How well do first-principles methods describe MgCrO4·11H2O (P-1)?

Volume: calculated: r²SCAN+rVV10 8.93 Å³/atom | expt.: 9.29 Å³/atom (10 K, diffraction)